Benchmark for Sn3(BF4)F5 (P21/c)

### Volume
| source | value | notes |
|---|---|---|
| r2SCAN+rVV10 | 15.06 Å³/atom | calculated |
| measured | 16.17 Å³/atom | diffraction |